Simulation summary

HSE gives CuScS2 (space group P3m1) a net moment of 0.0 μB/atom.
r²SCAN predicts that the (041) face of CaRhSn2 (space group Cmcm) has a surface energy of 0.8 J/m2.
DD-r2SCANH with spin-orbit coupling gives Ba2Sn3S8 (space group C2/m) a calculated band gap of 2.4 eV.
r2SCAN+rVV10 gives Sc3Mg3In2 (space group P4/mmm) a shear modulus of 33 GPa and a Young's modulus of 83 GPa.
r²SCAN predicts that the (010) face of Y2PtS (space group Cmcm) has a surface energy of 0.6 J/m2.
r2SCAN+rVV10 gives BiGeTe3 (space group P-31m) a density of 6.48 g/cm³, an energy above competing phases of -28 meV/atom and a cohesive energy of 3.01 eV/atom.
r²SCAN predicts that Heusler Rh2NiSn has a volume of 14 Å³/atom. Experiment gives it a volume of 14.44 Å³/atom (diffraction).
r2SCAN+rVV10 predicts that BeCdSn2As4 (space group I-4) has a mean surface energy of the equilibrium shape of 0.81 J/m², a share of the equilibrium shape on its main form of face of 33 %, a flatness of the equilibrium shape of 1, an elongation of the equilibrium shape of 1.08, a sphericity of the equilibrium shape of 0.96 and a formation energy of a 5 nm particle of -0.038 eV per atom.
the RPA on formation and cohesion (on r2SCAN's orbitals) gives Hf3N (space group R-3c) a formation energy by the RPA of -0.93 eV per atom and a cohesive energy by the RPA of 6.88 eV per atom.
r²SCAN gives AsN9 (space group P21/c) a density of 2.26 g/cm³, an energy above competing phases of 698 meV/atom and a cohesive energy of 3.91 eV/atom.
HSE gives Li2TlBr5 (space group Cm) a calculated least direct gap of 2.62 eV and a calculated band gap with spin-orbit coupling of 2.48 eV.
optB86b-vdW predicts that GaAs has an energy of formation of -0.3 eV/atom. In the lab, it shows a formation enthalpy of -17 kcal/mol (298 K).